{"compound": "orthorhombic In5GaP4Sb2", "space_group": "No. 25", "system": "+0.8% biaxial strain in the (010) plane", "method": "BEEF-vdW", "volume per atom [Å³/atom]": 29.2}
{"compound": "trigonal Cd4HgZnTe6", "space_group": "No. 156", "system": "+1% uniaxial strain along [0001]", "method": "PET-OMat-S (machine-learned potential)", "volume per atom [Å³/atom]": 35.5}
{"compound": "hexagonal YZnSn", "space_group": "No. 194", "method": "r2SCAN+D3(BJ)", "volume per atom [Å³/atom]": 22.1}
{"compound": "Na2ZnSnSe4", "space_group": "I-42m", "method": "DFT-PBEsol", "volume per atom [Å³/atom]": 23.4}
{"compound": "orthorhombic Nb3VO8", "space_group": "No. 47", "system": "-1.6% uniaxial strain along [100]", "method": "DFT-PBEsol", "remark": "doubtful", "volume per atom [Å³/atom]": 11.2}
{"compound": "PtP", "space_group": "R-3m", "method": "r2SCAN+rVV10", "volume per atom [Å³/atom]": 16.3}
{"compound": "tetragonal Hf2TiRu", "space_group": "No. 123", "method": "MACE-MPA-0 (machine-learned potential)", "volume per atom [Å³/atom]": 18.4}
{"compound": "Sc3NiCu2Al3", "space_group": "P-62m", "method": "MS-B86bl", "volume per atom [Å³/atom]": 16.5}
{"compound": "rhombohedral ZnSiO3", "space_group": "No. 155", "system": "-1.5% biaxial strain in the (0001) plane", "method": "rigid-ion Morse (force field)", "volume per atom [Å³/atom]": 8.8, "experimental value": "unstrained ZnSiO3 (C2/c): volume = 11.05 Å³/atom (diffraction)"}
{"compound": "cubic Sr3NiO", "space_group": "No. 221", "method": "PET-OMat-S (machine-learned potential)", "volume per atom [Å³/atom]": 26.7}
{"compound": "hexagonal Sc3GeN2", "space_group": "No. 194", "method": "DFT-r2SCAN", "volume per atom [Å³/atom]": 14.1}
{"compound": "C8H12Cl4N4O2V2", "space_group": "P-1", "method": "PET-OMat-S+D3(BJ) (machine-learned potential)", "volume per atom [Å³/atom]": 13.3, "experimental value": "volume = 13.76 Å³/atom (120 K, diffraction)"}
{"compound": "hexagonal Ti3Pt3Si2Ge", "space_group": "No. 174", "method": "DFT-PBEsol", "volume per atom [Å³/atom]": 14.8}
{"compound": "trigonal BeCd5Te6", "space_group": "No. 156", "system": "+1.2% biaxial strain in the (11-20) plane", "method": "DFT-r2SCAN", "volume per atom [Å³/atom]": 33.6}
{"compound": "cubic YGa3", "space_group": "No. 221", "system": "-3% biaxial strain in the (001) plane", "method": "DFT-r2SCAN", "volume per atom [Å³/atom]": 18.3}
{"compound": "orthorhombic TiMo6", "space_group": "No. 69", "method": "DFT-HSE06", "volume per atom [Å³/atom]": 15.5}
{"compound": "TiMoTaC3", "space_group": "P3m1", "method": "vdW-DF3-opt2", "volume per atom [Å³/atom]": 10.5}
{"compound": "monoclinic NbW2S3Te3", "space_group": "No. 8", "system": "-1.2% biaxial strain in the (100) plane", "method": "r2SCAN+D3(BJ)", "volume per atom [Å³/atom]": 22.3}
{"compound": "trigonal TiSeTe", "space_group": "No. 156", "method": "r2SCAN+rVV10", "volume per atom [Å³/atom]": 24.9}
{"compound": "hexagonal Mo4AgGeC2", "space_group": "No. 187", "method": "DFT-HSE06", "volume per atom [Å³/atom]": 13.5}
{"compound": "Cs2AgBiBr6", "space_group": "Fm-3m", "system": "+1% biaxial strain in the (111) plane", "method": "CHGNet 0.3.0 (machine-learned potential)", "volume per atom [Å³/atom]": 38.0}
{"compound": "Sc9Al3N2", "space_group": "P-3m1", "system": "at 12 GPa", "method": "MACE-MPA-0 (machine-learned potential)", "volume per atom [Å³/atom]": 16.7}
{"compound": "NbAs", "space_group": "I41md", "method": "BEEF-vdW", "volume per atom [Å³/atom]": 17.8, "experimental value": "volume = 17.39 Å³/atom (diffraction)"}
{"compound": "Cs3Tl2GaO6", "space_group": "C2/m", "method": "MACE-MPA-0 (machine-learned potential)", "volume per atom [Å³/atom]": 17.8}